Compound	Symmetry	System	Theory	Remark	Volume [Å3/atom]	lab value
ZrHfNiSi3	Amm2	-	MACE-MPA-0 (machine-learned potential)	-	16.1	-
FeSi-type RuSi	-	-	WC	-	13.0	-
HfTi3Ga4Sb4	I4mm	-	PBEsol	-	19.2	-
TiV2Cu	F-43m	-	vdW-DF-C09	-	13.3	-
CoC2N2S2	C2/m	1.5 GPa	LDA	doubtful	13.1	CoC2N2S2 (C2/m) at ambient pressure: volume = 16.55 Å³/atom (2 K, diffraction)
ZrRhSb	F-43m	+1.5% biaxial strain in the (110) plane	PET-MAD-S 1.6 (machine-learned potential)	-	21.1	-
VMoSb4	Cm	-	PBEsol	-	20.6	-
CuGaSSe	I212121	-	HSE06	-	20.5	-
MgPd5	P-62m	-	PBEsol	-	14.8	-
AlSbO2	C2/m	-	HISS	-	12.6	-
Cs2MoBr6	Fm-3m	-	PET-OMat-S (machine-learned potential)	-	37.9	-
MgCd3S4	R3m	-	PET-MAD-S 1.6 (machine-learned potential)	-	24.7	-
Ca2La4Sn2CN	I4/mmm	-	r2SCAN+rVV10	-	26.3	-
RbHS	Cmcm	1.5 GPa	PET-OMat-S+D3(BJ) (machine-learned potential)	-	22.6	-
LiAgCu	Imm2	-	PBEsol	-	13.8	-
NbReMo2Se8	Pmm2	-	rVV10	-	21.4	-
WFe3Si2	P4/mmm	-	r2SCAN	-	11.0	-
BaO4I2	Ccce	-	SevenNet-l3i5 (machine-learned potential)	-	23.5	-
SnGe4Si7	P3m1	-	r2SCAN+SOC	-	22.0	-
MnFeInGa	Pmmm	-1% (010) biaxial strain	SevenNet-l3i5 (machine-learned potential)	doubtful: it relaxed to a cell whose proportions differ from the given one's by over 8%	15.0	-
CdY2Ag	P4/mmm	-	MACE-MPA-0 (machine-learned potential)	-	25.4	-
MgGaAlSeS2Te	P1	-	PET-OMat-S+D3(BJ) (machine-learned potential)	-	24.7	-
GeSnC3	R-3m	-	optB88-vdW	-	13.1	-
Hf2N2S	P-3m1	8 GPa	r2SCAN	-	13.6	-